Calculations on NbPdZn2 (C2/m) with DFT (r2SCAN) yield an average volume per atom of 15.0 Å^3/atom.

Calculations on Mn3FeGe3 (P2) with DFT (r2SCAN) yield an average volume per atom of 14.1 Å^3/atom.

Calculations on ordered Cd0.5Zn1.5AsI (C2, No. 5) (light: lamp, lifetime: 1, gap: HSE06, bands: semilocal) with HSE06, with r2SCAN's spin-orbit correction yield a theoretical bandgap of the PV cell absorber of 1.78 eV.

With r2SCAN+rVV10, we obtain for PtHfTeSe6 (P2/m, No. 10) a theoretical Eg of 0.54 eV.

With r2SCAN+U, we obtain for NiMoO3 (Pnma) a D_calc of 6.37 g/cc and a formation energy ΔEcp relative to the most competing phases of 133 meV per atom.

With DFT (r2SCAN), we obtain for Ti3Mn8Sn5 (Pm-3m, No. 221) a K0 of 84 GPa.

Calculations on MgAlVO4 (Imma, No. 74) with DFT (r2SCAN) yield a D_calc of 3.92 g/cc, a formation energy ΔEcp relative to the most competing phases of 22 meV per atom and a cohesive energy of the solid of 6.04 eV atom⁻¹.

Calculations on TbFe2Ge2 (I4/mmm, No. 139) with DFT (r2SCAN) (remark: 4f moments left out) yield a highest magnetic moment on any atom of 2.77 Bohr magnetons, a saturation magnetization of 0.74 T, a magnitude of the spin polarization at the Fermi level of 5 % and a FM stabilisation energy against the most favourable competing order of 32 meV per magnetic atom. When it is measured, the saturation moment per atom is 1.7 μB (in a saturating field, along c, 2 K, SQUID magnetisation at 70 kOe).

Calculations on stannite Cu2HgSiTe4 (I-42m) with r2SCAN+rVV10 yield a net magnetization of 0.00 μ_B/atom.

Calculations on BiOsTcO6 (P-31c, No. 163) with DFT (r2SCAN) yield an enthalpy of formation of -1.34 eV atom⁻¹.

Calculations on a (011)-oriented CdBr2Cl3 surface (P-1, No. 2) with r2SCAN+rVV10 yield an E_surf of 0.19 J/m^2.

Calculations on Li6BeV3O3H6F23 (R3, No. 146) (start: r²SCAN) with derived from DFT (r2SCAN) yield a band gap of the r2SCAN starting point for G0W0 of 3.93 eV.

Calculations on Ca3Mg2As2S2 (R3m, No. 160) with DFT (r2SCAN) yield an enthalpy of formation of -1.55 eV atom⁻¹.

Calculations on Y2ScFe6Os3B6 (R-3m, No. 166) with DFT (r2SCAN) yield an average volume per atom of 11.9 Å^3/atom.

Calculations on LaCu3O6 (P-1, No. 2) with DFT (r2SCAN) yield an average volume per atom of 11.1 Å^3/atom.

Calculations on B2 CoAl (Pm-3m) with DFT (r2SCAN) yield a D_calc of 6.27 g/cc, a cohesive energy of the solid of 4.70 eV atom⁻¹ and a Fermi-level density of states of 0.182 per eV per atom. In the lab, it shows a density of 6.14 g/cm³ (B2, from lattice parameters).

Calculations on SrAgAuGe (Pmm2) with DFT (r2SCAN) yield an average volume per atom of 23.2 Å^3/atom.

With DFT (r2SCAN), we obtain for VRh (I41/amd) a K0 of 226 GPa.

Calculations on a (102)-oriented ordered AuGa1.5Al0.5 surface (P4/nmm, No. 129) with DFT (r2SCAN) yield an E_surf of 0.87 J/m^2.

Calculations on a (01-18)-oriented HfW4C5 surface (R3m, No. 160) with DFT (r2SCAN) yield an E_surf of 3.19 J/m^2.

Calculations on TmMnB4 (Pbam, No. 55) with DFT (r2SCAN) (remark: 4f moments left out) yield a net magnetization of 0.00 μ_B/atom.

With r2SCAN+rVV10, we obtain for Rh2OS2 (R-3m) an enthalpy of formation of -0.66 eV atom⁻¹.

Calculations on ZnAl2Si2 (P-3m1, No. 164) with DFT (r2SCAN) yield a net magnetization of 0.00 μ_B/atom.

Calculations on YCo3Ag3 (P4/nmm, No. 129) with DFT (r2SCAN) yield a highest magnetic moment on any atom of 1.96 Bohr magnetons, a saturation magnetization of 0.55 T, a magnitude of the spin polarization at the Fermi level of 38 % and a FM stabilisation energy against the most favourable competing order of 67 meV per magnetic atom.

Calculations on NbO(PO4) (I-4m2) with DFT (r2SCAN) yield an enthalpy of formation of -2.67 eV atom⁻¹.

Calculations on Pt2Au2ZrO5 (P21/m, No. 11) with DFT (r2SCAN) yield an average volume per atom of 13.7 Å^3/atom.

With r2SCAN+rVV10, we obtain for Th2COTe (P3m1, No. 156) a D_calc of 9.26 g/cc, a formation energy ΔEcp relative to the most competing phases of 49 meV per atom and a cohesive energy of the solid of 7.15 eV atom⁻¹.

With hybrid DFT (HSE06), we obtain for TiSi7C8 (P3m1, No. 156) a D_calc of 3.33 g/cc and a formation energy ΔEcp relative to the most competing phases of 151 meV per atom.

Calculations on Ni4Pd5Cu (P4/m) with DFT (r2SCAN) yield an average volume per atom of 13.0 Å^3/atom.

With DFT (r2SCAN), we obtain for SrOs2As2 (I4/mmm, No. 139) a K0 of 90 GPa.

Calculations on FeTe4 (Cmcm) with r2SCAN+rVV10 yield a net magnetization of 0.47 μ_B/atom.

With DFT (r2SCAN), we obtain for Sr6Ge (P21/c, No. 14) a D_calc of 2.98 g/cc, a cohesive energy of the solid of 2.36 eV atom⁻¹ and a Fermi-level density of states of 0.42 per eV per atom.